DFT results

When Mg6ZnAl in P4/mmm, tetragonal is calculated with DFT-HSE06, the density of states within about 0.2 eV of the Fermi energy is 0.353 states/eV per atom. When Ag2Ni in P-3m1, trigonal is calculated with DFT-PBEsol, the density of states within about 0.2 eV of the Fermi energy is 0.687 states/eV per atom, the ⟨vF⟩ is 4.422 10⁵ m/s, the Voigt–Reuss–Hill shear modulus is 47.41 GPa, the Young's modulus (Voigt–Reuss–Hill average) is 128.2 GPa, the elastic stiffness coefficient c11 is 231.2 GPa and the elastic stiffness coefficient c12 is 114.0 GPa. When B20 MnSi (under 5 GPa) is calculated with DFT-PBEsol, the density of states within about 0.2 eV of the Fermi energy is 0.720 states/eV per atom, the spin polarization around the Fermi energy is -27.75 % and the maximum site-projected spin moment is 0.894 μ_B. When MnSi (B20, P213) at ambient pressure is measured, the ordered moment is 0.4 μB (for Mn, approximate, low-temperature helical phase). When TiCo7 in Fm-3m, cubic (under biaxial strain of -2.25% in the (001) plane, other dimensions fixed) is calculated with DFT-r2SCAN (remark: doubtful), the density of states within about 0.2 eV of the Fermi energy is 0.681 states/eV per atom, the spin polarization around the Fermi energy is -73.88 % and the maximum site-projected spin moment is 2.066 μ_B. When AlAsS2 in P2/c, monoclinic (under 6 GPa) is calculated with WC, the density of states within about 0.2 eV of the Fermi energy is 0.149 states/eV per atom. When PdIn5 in P4/mmm, tetragonal (uniaxial strain ε = -0.75% along [110]) is calculated with DFT-HSE06, the density of states within about 0.2 eV of the Fermi energy is 0.348 states/eV per atom. When FePdPtAu5 in Pmm2 is calculated with DFT-HSE06 (remark: not the ground state), the density of states within about 0.2 eV of the Fermi energy is 0.245 states/eV per atom, the spin polarization around the Fermi energy is 2.82 % and the maximum site-projected spin moment is 3.662 μ_B. We ran DFT-HSE06 on B4N2PSb in Cm, monoclinic (biaxial ε∥ = -3%, (100) plane) and found that its density of states within about 0.2 eV of the Fermi energy is 0.069 states/eV per atom. When Ti3S5Te in P31m, trigonal is calculated with SG4, the density of states within about 0.2 eV of the Fermi energy is 0.260 states/eV per atom. When La2V2C3 in C2/m, monoclinic (in the unit cell of La2Cr2C3) is calculated with DFT-PBEsol, the density of states within about 0.2 eV of the Fermi energy is 0.554 states/eV per atom. When β-Cr2N in P-31m, trigonal is calculated with DFT-HSE06, the density of states within about 0.2 eV of the Fermi energy is 0.551 states/eV per atom, the Voigt–Reuss–Hill shear modulus is 156.2 GPa, the Young's modulus (Voigt–Reuss–Hill average) is 405.0 GPa, the elastic stiffness coefficient c11 is 540.6 GPa, the elastic stiffness coefficient c12 is 166.9 GPa and the elastic stiffness coefficient c13 is 284.3 GPa. When it is measured, the Young's modulus is 313.8 GPa (hexagonal). When V4Pt5Pd in P4/mmm, tetragonal is calculated with r2SCAN+SOC, the density of states within about 0.2 eV of the Fermi energy is 0.680 states/eV per atom. When Ti2MoPt in P4/mmm, tetragonal is calculated with WC, the density of states within about 0.2 eV of the Fermi energy is 0.709 states/eV per atom and the ⟨vF⟩ is 3.300 10⁵ m/s. When Sn3Be2Se4Te in R3m (on the lattice of Cd3Be2Se4Te) is calculated with DFT-HSE06, the density of states within about 0.2 eV of the Fermi energy is 0.205 states/eV per atom. We ran PBEsol+D3 on In3Al2Sb3P2 in C2/m, monoclinic (remark: doubtful) and found that its density of states within about 0.2 eV of the Fermi energy is 0.346 states/eV per atom. When Nb3WS6 in R3, rhombohedral is calculated with WC, the density of states within about 0.2 eV of the Fermi energy is 0.574 states/eV per atom. We ran revTPSS on Hf2MoCd in P4/mmm, tetragonal (in the unit cell of Hf2MoIn) and found that its density of states within about 0.2 eV of the Fermi energy is 0.764 states/eV per atom and its ⟨vF⟩ is 3.757 10⁵ m/s. When L12 Fe3Ga in Pm-3m (spins up-up-down) is calculated with DFT-r2SCAN, the density of states within about 0.2 eV of the Fermi energy is 0.760 states/eV per atom, the ⟨vF⟩ is 2.898 10⁵ m/s, the spin polarization around the Fermi energy is -13.60 % and the maximum site-projected spin moment is 2.862 μ_B. Experiment gives Fe3Ga (Fm-3m) an ordered moment of 1.7 μB (for Fe). When AlAuB4 in P6/mmm (at 12 GPa) is calculated with DFT-PBEsol, the density of states within about 0.2 eV of the Fermi energy is 0.124 states/eV per atom. We ran DFT-r2SCAN on Ca2RuO4 in I4/mmm, tetragonal and found that its density of states within about 0.2 eV of the Fermi energy is 0.453 states/eV per atom. We ran DFT-HSE06 on Zr3Ti3Pb2 in P-6m2, hexagonal and found that its density of states within about 0.2 eV of the Fermi energy is 0.682 states/eV per atom. We ran DFT-r2SCAN on Sr3Al2In4 in C2/m and found that its density of states within about 0.2 eV of the Fermi energy is 0.354 states/eV per atom. We ran r2SCAN+D3(BJ) on SnPTe3 in R-3, rhombohedral and found that its density of states within about 0.2 eV of the Fermi energy is 0.095 states/eV per atom. When WMo5 in P-3m1, trigonal is calculated with AM05, the density of states within about 0.2 eV of the Fermi energy is 0.627 states/eV per atom.